Calculated properties

[PBEsol] alpha-CaH2: shear modulus (VRH average) = 35.02 GPa, aggregate Young's modulus Y (VRH) = 85.23 GPa, isotropic Poisson ratio (VRH) = 0.217, longitudinal sound speed in the polycrystalline material = 6.892 km/s, transverse sound velocity v_t of the polycrystalline aggregate = 4.144 km/s
[PBEsol] double perovskite MgLa2GeO6, uniaxial ε_[11-20] = +3%, ε_⊥ = 0 (remark: without LO-TO splitting): maximum zone-center phonon frequency (no LO-TO splitting) = 672 cm^-1
[PBEsol] cubic TaRh2Cu [Fm-3m]: density of electronic states g(E) within roughly 0.2 eV on either side of the Fermi level = 0.250 states/eV per atom, mean magnitude of the group velocity on the Fermi surface = 4.749 10⁵ m/s, polarization-averaged intraband plasma energy = 3.530 eV, directionally averaged resistivity–mean free path product = 21.94 10⁻¹⁶ Ω m²
[LDA] tetragonal SrTiO3 [I4/mcm], +1.2% shear strain between [110] and [001]: computed minimum direct band gap = 1.835 eV; vs measured: unstrained SrTiO3 (perovskite, I4/mcm): band gap 3.26 eV (single crystal, 3 K, optical absorption)